{"compound": "Sb2Te2Se", "space_group": "P21/m", "method": "DFT (r2SCAN)", "remark": "without LO-TO splitting", "highest optical phonon frequency at Γ [cm^-1]": 186, "expt.": "Sb2Te2Se (rhombohedral tetradymite-type, R-3m): highest zone-centre phonon = 168 cm⁻¹ (300 K, polarised micro-Raman)"}
{"compound": "stibnite Sb2S3", "space_group": "No. 62", "method": "r2SCAN+D3(BJ)", "longest Sb–X distance (X = first-shell neighbor) [Å]": 2.835}
{"compound": "SnLa2SrO6", "space_group": "No. 146", "method": "MACE-MPA-0 (machine-learned potential)", "VRH shear modulus G [GPa]": 43.04, "modulus of elasticity (Hill average) [GPa]": 113.0, "elastic stiffness constant C11 [GPa]": 189.2, "elastic stiffness constant C12 [GPa]": 99.05, "elastic stiffness constant C13 [GPa]": 62.99, "elastic stiffness constant C33 [GPa]": 118.7}
{"compound": "Cu2BiAlOSe3", "space_group": "P1", "method": "DFT (PBEsol)", "remark": "doubtful: it relaxed to a cell whose proportions differ from the given one's by over 8%", "heat of formation [eV per atom]": -0.60}
{"compound": "CoC2N2S2", "space_group": "No. 12", "method": "r2SCAN+rVV10+SOC", "maximum local spin moment [Bohr magnetons]": 2.538, "maximum absolute local orbital moment [Bohr magnetons]": 0.083, "expt.": "ordered moment = 3.018 μB (for Co, 1.5 K, powder neutron diffraction)"}
{"compound": "HfSiC2", "space_group": "No. 26", "method": "RPA@r2SCAN", "heat of formation [eV per atom]": -0.21}
{"compound": "Pb2CaBr6", "space_group": "No. 12", "method": "r2SCAN+rVV10", "heat of formation [eV per atom]": -1.67}
{"compound": "ZnHg3S2Se2", "space_group": "No. 35", "method": "hybrid DFT (HSE06)", "electron effective mass [m_0]": 0.06}
{"compound": "AuSbSn", "space_group": "No. 216", "method": "PET-OMAD-S (machine-learned potential)", "volume per atom [Å³/atom]": 25.5}
{"compound": "ZnSnMg4O6", "space_group": "No. 164", "method": "DFT (PBEsol)", "calculated minimum direct band gap [eV]": 1.072}
{"compound": "Mg2BeO3", "space_group": "No. 44", "method": "DFT (r2SCAN)", "remark": "doubtful", "reciprocal of the direction-averaged inverse hole effective mass [m_0]": 1.173}
{"compound": "InGa4Al3Sb8", "space_group": "R3m", "method": "DFT (PBEsol)", "elastic stiffness constant C44 [GPa]": 25.08, "ν_H": 0.268, "Vickers hardness predicted by an empirical model [GPa]": 4.202, "longitudinal wave velocity of the polycrystalline aggregate [km/s]": 4.149, "S-wave velocity of the polycrystalline material [km/s]": 2.337, "Debye temperature from elastic wave velocities [K]": 250.5}
{"compound": "TaRu2Si", "space_group": "P4/mmm", "method": "WC", "near-Fermi-level density of states (DOS, window half-width ≈ 0.2 eV) [states/eV per atom]": 0.629, "avg. Fermi velocity v_F [10⁵ m/s]": 4.648}
{"compound": "BAl4N2As3", "space_group": "I-4m2", "method": "DFT (PBEsol)", "remark": "without LO-TO splitting", "highest optical phonon frequency at Γ [cm^-1]": 618}
{"compound": "B2AsSb", "space_group": "No. 160", "system": "under uniaxial strain of +3% in the [1-100] direction, other dimensions fixed", "method": "GLLB-SC", "calculated minimum direct band gap [eV]": 1.156}
{"compound": "Mo5As2P3", "space_group": "No. 187", "method": "PET-OMat-S (machine-learned potential)", "VRH shear modulus G [GPa]": 124.7, "modulus of elasticity (Hill average) [GPa]": 309.0, "elastic stiffness constant C11 [GPa]": 301.1, "elastic stiffness constant C12 [GPa]": 90.02, "elastic stiffness constant C13 [GPa]": 154.2, "elastic stiffness constant C33 [GPa]": 437.0}
{"compound": "Ca2RbCsSb2", "space_group": "No. 99", "method": "DFT-LDA", "heat of formation [eV per atom]": -0.87}
{"compound": "Zn3CdS4", "space_group": "No. 38", "system": "(001)-plane biaxial strain: +1.6%", "method": "DFT (PBEsol)", "volume per atom [Å³/atom]": 20.7}
{"compound": "Y5Te", "space_group": "No. 123", "method": "PET-OMat-S (machine-learned potential)", "VRH shear modulus G [GPa]": 20.65, "modulus of elasticity (Hill average) [GPa]": 53.29, "elastic stiffness constant C11 [GPa]": 79.50, "elastic stiffness constant C12 [GPa]": 22.89, "elastic stiffness constant C13 [GPa]": 35.66, "elastic stiffness constant C33 [GPa]": 44.10}
{"compound": "Ga3Rh2CuSc3", "space_group": "No. 189", "method": "DFT (r2SCAN)", "heat of formation [eV per atom]": -0.80}
{"compound": "Sn2Eu3Se2Te3", "space_group": "No. 160", "method": "DFT (PBEsol)", "lowest zone-centre optic mode frequency (negative when imaginary) [cm^-1]": 34.83}
{"compound": "CdPt4Ba", "space_group": "No. 216", "system": "fixed BaPt4In cell", "method": "DFT (r2SCAN)", "remark": "without LO-TO splitting", "highest optical phonon frequency at Γ [cm^-1]": 191}
{"compound": "BiRb3F6", "space_group": "No. 146", "method": "DFT (r2SCAN)", "electron effective mass [m_0]": 1.74}
{"compound": "Ga2CuPd2Y", "space_group": "No. 164", "method": "DFT (PBEsol)", "lowest zone-centre optic mode frequency (negative when imaginary) [cm^-1]": 62.30}